cubic K2AgSbCl6 by HSE06@PBE → theoretical electronic band gap 2.12 eV
ZnCdSn2O6 (R3), +1.2% uniaxial strain along [0001] by HSE06@PBE → theoretical electronic band gap 2.67 eV
TiSnS4 (P2/m), at 4 GPa by LDA → theoretical electronic band gap 0.00 eV
Al3P2As (P3m1) by PBEsol → theoretical electronic band gap 1.22 eV
WMo2S6, 2D sheet, +2.4% in-plane biaxial strain by rev-vdW-DF2 → theoretical electronic band gap 1.21 eV
cubic Ag2NiSn (F-43m), uniaxial strain ∥ [001]: -1.5%, transverse dimensions constant by WC → theoretical electronic band gap 0.00 eV
monoclinic In2GaAlAs4 (Cm) by HSEsol → theoretical electronic band gap 0.71 eV
orthorhombic HgCdSeTe (Pmm2), under biaxial strain of -4.5% in the (010) plane by r²SCAN+SOC → theoretical electronic band gap 0.00 eV
GeO2 (C2221) by HSE06@PBE → theoretical electronic band gap 5.12 eV; vs experiment: GeO2 (rutile, P42/mnm): band gap 4.68 eV (10 K, optical absorption)
rhombohedral Ta3V3GaGe (R3) by PBEsol → theoretical electronic band gap 0.00 eV
K3BaSe2Cl (P4/mmm) by LDA → theoretical electronic band gap 0.85 eV
Nb3Ir (Pm-3n), +2.4% biaxial strain in the (001) plane by PBEsol → theoretical electronic band gap 0.00 eV; vs experiment: unstrained Nb3Ir (A15, Pm-3n): band gap 0 eV (a metal, no gap)
hexagonal HfNb5N6 (P-6m2), keeping the HfZr5N6 lattice by rSCAN → theoretical electronic band gap 0.00 eV
orthorhombic TiTaGe2Si2 (F222) by PW91 → theoretical electronic band gap 0.00 eV
orthorhombic Cs2ZnBr4 (cesium tetrabromozincate) (Pnma), uniaxial strain ε = +1% along [010] by HSE06@PBE → theoretical electronic band gap 5.10 eV
tetragonal MgSnO3 (magnesium metastannate) (P4mm) by B3LYP → theoretical electronic band gap 3.12 eV; vs experiment: MgSnO3 (phase not stated): optical gap 3.38 eV (film, direct allowed, spray-deposited from 1:1 Mg:Sn solution, annealed at 500 C, Tauc plot)
monoclinic Ge3Si (C2/m), under biaxial strain of +1.6% in the (100) plane by GFN1-xTB (tight binding) (remark: doubtful: so small a gap may close between the k-points) → theoretical electronic band gap 0.06 eV
monoclinic InGa3Al2N6 (Pm) by LAK → theoretical electronic band gap 2.25 eV
rhombohedral GeSi2N4 (R3m), at a pressure of 2.5 GPa by GFN1-xTB (tight binding) → theoretical electronic band gap 2.85 eV
MnPS3 (manganese phosphorus trisulfide), 2D sheet by HSE06 (remark: not the ground state) → theoretical electronic band gap 1.97 eV
chalcopyrite copper aluminum telluride, uniaxial strain ∥ [110]: +2.4%, transverse dimensions constant by PBEsol → theoretical electronic band gap 1.11 eV; vs experiment: unstrained CuAlTe2 (chalcopyrite, I-42d): band gap 2.06 eV (300 K)
rhombohedral ZnGeN2 (zinc germanium nitride) (R3m), at a pressure of 10 GPa by PBEsol+D3(BJ) → theoretical electronic band gap 0.00 eV; vs experiment: ZnGeN2 (beta-NaFeO2-type orthorhombic, Pna21) at ambient pressure: band gap 3.4 eV (powder, UV-vis diffuse reflectance)
La3ScBr3 (Pm-3m) by WC → theoretical electronic band gap 0.00 eV
AgAlTe2 (R3m), on the lattice of AgGaTe2 by LDA → theoretical electronic band gap 0.00 eV; vs experiment: unstrained AgAlTe2 (I-42d): band gap 2.3 eV
GdYO2 (R3m), -1% biaxial strain in the (0001) plane by PBE → theoretical electronic band gap 0.00 eV
trigonal Nb4CN3 (P3m1), under biaxial strain of -2.25% in the (0001) plane by PBE → theoretical electronic band gap 0.00 eV
Hf3S4Se2, sheet by HSE06@PBE → theoretical electronic band gap 1.84 eV
hexagonal HfZr2N3 (P-6m2), under biaxial strain of +1% in the (0001) plane by PBE → theoretical electronic band gap 0.00 eV
monoclinic Pb3ZrTi2O9 (Pm), under biaxial strain of +1.5% in the (001) plane by PBEsol → theoretical electronic band gap 2.02 eV
CuAl3 (C2/m) by r²SCAN → theoretical electronic band gap 0.00 eV
monoclinic TiVO4 (P21/c), under biaxial strain of -1% in the (001) plane by r²SCAN → theoretical electronic band gap 0.00 eV
4H-SiC (P63mc), at 6 GPa by GW (G0W0@PBEsol) → theoretical electronic band gap 3.09 eV; vs experiment: SiC (4H, P63mc) at ambient pressure: band gap 3.2 eV (indirect)